Computed values

| compound | space group | case | experiment | theory | remark | calculated bandgap energy [eV] |
|---|---|---|---|---|---|---|
| HfW3C2N2 | R-3m | on the lattice of HfTi3C2N2 | - | HISS | - | 0.00 |
| MgAg2GeSe4 | P1 | - | - | sX-LDA | - | 0.89 |
| MnPt₂CoFe₆ | P4mm | - | - | PBEsol+DMFT | - | 0.00 |
| Ba4CaTe5 | R-3m | - | - | evGW@r2SCAN | - | 2.69 |
| Al₈Ag₂Ni₂W₃Ru | Fmmm | - | - | HSE06 | - | 0.00 |
| CdHgMg₂Te₄ | P3m1 | - | - | PBEsol | - | 0.56 |
| wolframite-type nickel(II) molybdate | P2/c | uniaxial [010] strain of -0.8% | unstrained NiMoO4 (P2/c): band gap 1.7 eV (polycrystal, 295 K, optical reflectance edge) | r2SCAN | - | 1.26 |
| Ti7C2N5 | C2/m | at 4 GPa | - | r2SCAN | - | 0.00 |
| dinickel germanide (Ni₂Ge) | P4/nmm | biaxially strained by +2% in the (001) plane | - | r2SCAN | - | 0.00 |
| PdNbNO | P4/nmm | keeping the NbNiNO lattice | - | HSE06 | - | 0.00 |
| MoNb₁₁ | Cmmm | - | - | HSE06 | - | 0.00 |
| NpPt | Cmcm | - | - | HSE06 | - | 0.00 |
| Ge₃Si₃N₈ | R3 | uniaxial [0001] strain of -1.5% | - | GW (G0W0 from r2SCAN) | - | 5.15 |
| YbLa2O4I | P4/mmm | +1% biaxial strain in the (001) plane | - | HSE06 | 4f levels left out | 3.94 |
| Fe4Ni5 | I4/mmm | - | - | PBEsol | - | 0.00 |
| SrMg2As2O8 | R-3 | - | - | HSE06 | - | 5.55 |